rhombohedral NiMnSe2 (No. 160)
functional: r²SCAN
largest atomic magnetic moment: 4.11 μ_B
saturation magnetisation μ_0M_s: 0.41 T
abs(P(E_F)): 63 %
min(E_non-FM) − E_FM: 9.4 meV per magnetic atom

tetragonal RuOs2B2 (No. 139)
functional: r²SCAN
largest atomic magnetic moment: 1.44 μ_B
saturation magnetisation μ_0M_s: 0.00 T
abs(P(E_F)): 0.0 %
min(E_non-FM) − E_FM: -60 meV per magnetic atom

Tl7Fe2O2Cl8 (I4/mmm)
functional: GGA-PBEsol
largest atomic magnetic moment: 3.15 μ_B
saturation magnetisation μ_0M_s: 0.00 T
abs(P(E_F)): 0.0 %
min(E_non-FM) − E_FM: -248 meV per magnetic atom

WMoF6 (Fm-3m)
functional: r²SCAN
largest atomic magnetic moment: 1.64 μ_B
saturation magnetisation μ_0M_s: 0.00 T
min(E_non-FM) − E_FM: -211 meV per magnetic atom

monoclinic Ba2Mn3CoAs4 (No. 15)
functional: r²SCAN
largest atomic magnetic moment: 3.86 μ_B
saturation magnetisation μ_0M_s: 0.00 T
abs(P(E_F)): 0.0 %

tetragonal Pa(BH4)4 (No. 121)
functional: r2SCAN+rVV10
remark: the magnetic order is undecided
largest atomic magnetic moment: 0.81 μ_B
saturation magnetisation μ_0M_s: 0.08 T
abs(P(E_F)): 100 %

tetragonal KReCl4 (No. 123)
functional: r²SCAN
largest atomic magnetic moment: 0.69 μ_B
saturation magnetisation μ_0M_s: 0.00 T
min(E_non-FM) − E_FM: -141 meV per magnetic atom

rhombohedral LaFe4Si3O12 (No. 148)
functional: r2SCAN+U
largest atomic magnetic moment: 3.99 μ_B
saturation magnetisation μ_0M_s: 0.43 T
min(E_non-FM) − E_FM: -4 meV per magnetic atom

monoclinic Tm5Re2O12 (No. 12)
functional: r²SCAN
remark: 4f moments left out; the magnetic order is undecided
largest atomic magnetic moment: 0.23 μ_B
saturation magnetisation μ_0M_s: 0.05 T
min(E_non-FM) − E_FM: -7 meV per magnetic atom

orthorhombic Cs2VAs2 (No. 72)
functional: r²SCAN
remark: the magnetic order is undecided
largest atomic magnetic moment: 1.35 μ_B
saturation magnetisation μ_0M_s: 0.00 T
min(E_non-FM) − E_FM: -0.7 meV per magnetic atom

orthorhombic Tl2CuNiCl6 (No. 65)
functional: r²SCAN
largest atomic magnetic moment: 1.48 μ_B
saturation magnetisation μ_0M_s: 0.00 T
min(E_non-FM) − E_FM: -60 meV per magnetic atom

tetragonal UOF (No. 129)
functional: r²SCAN
largest atomic magnetic moment: 2.39 μ_B
saturation magnetisation μ_0M_s: 0.00 T
min(E_non-FM) − E_FM: -93 meV per magnetic atom

LaFe12 (I4/mmm)
functional: r²SCAN
largest atomic magnetic moment: 2.90 μ_B
saturation magnetisation μ_0M_s: 2.01 T
abs(P(E_F)): 53 %
min(E_non-FM) − E_FM: 189 meV per magnetic atom

orthorhombic Ba5PdTl2 (No. 69)
functional: r²SCAN
largest atomic magnetic moment: 0.15 μ_B
saturation magnetisation μ_0M_s: 0.03 T
abs(P(E_F)): 60 %
min(E_non-FM) − E_FM: 29 meV per magnetic atom

brucite-type Ni(OH)2
functional: r2SCAN+U+rVV10
largest atomic magnetic moment: 1.72 μ_B
saturation magnetisation μ_0M_s: 0.00 T
min(E_non-FM) − E_FM: -1 meV per magnetic atom
experimental value: ordered moment 2 μB (beta, brucite type, powder, for Ni, neutron diffraction)

orthorhombic Ba2MnScO5 (No. 62)
functional: r2SCAN+U
largest atomic magnetic moment: 3.29 μ_B
saturation magnetisation μ_0M_s: 0.00 T
min(E_non-FM) − E_FM: -3 meV per magnetic atom

tetragonal CoNiB (No. 127)
functional: r²SCAN
largest atomic magnetic moment: 1.51 μ_B
abs(P(E_F)): 47 %

stannite Cu2MnSnS4 (I-42m)
functional: r²SCAN
largest atomic magnetic moment: 4.16 μ_B
saturation magnetisation μ_0M_s: 0.00 T
experimental value: ordered moment 4.28 μB (for Mn, at 2 K, by neutron diffraction, on a single crystal), saturation moment per atom 0.5875 μB (in a saturating field, 1.4 K, vibrating-sample magnetometry)

Co3CrI8 (Cc)
functional: r2SCAN+U+rVV10
largest atomic magnetic moment: 3.72 μ_B
saturation magnetisation μ_0M_s: 0.00 T
min(E_non-FM) − E_FM: -9 meV per magnetic atom

hexagonal RbLaEuF6 (No. 174)
functional: r²SCAN
remark: the magnetic order is undecided
largest atomic magnetic moment: 6.78 μ_B
saturation magnetisation μ_0M_s: 0.57 T
min(E_non-FM) − E_FM: 0.0 meV per magnetic atom

monoclinic LiAg2F6 (No. 15)
functional: r²SCAN
largest atomic magnetic moment: 0.49 μ_B
saturation magnetisation μ_0M_s: 0.00 T
min(E_non-FM) − E_FM: -11 meV per magnetic atom

cubic FeCo2Zn (No. 225)
functional: r²SCAN
largest atomic magnetic moment: 2.89 μ_B
saturation magnetisation μ_0M_s: 1.42 T
abs(P(E_F)): 65 %
min(E_non-FM) − E_FM: 106 meV per magnetic atom

perovskite CeScO3
functional: r²SCAN
largest atomic magnetic moment: 0.92 μ_B
saturation magnetisation μ_0M_s: 0.00 T

cubic YbPt3 (No. 221)
functional: r²SCAN
largest atomic magnetic moment: 0.62 μ_B
saturation magnetisation μ_0M_s: 0.00 T
abs(P(E_F)): 0.0 %
min(E_non-FM) − E_FM: -15 meV per magnetic atom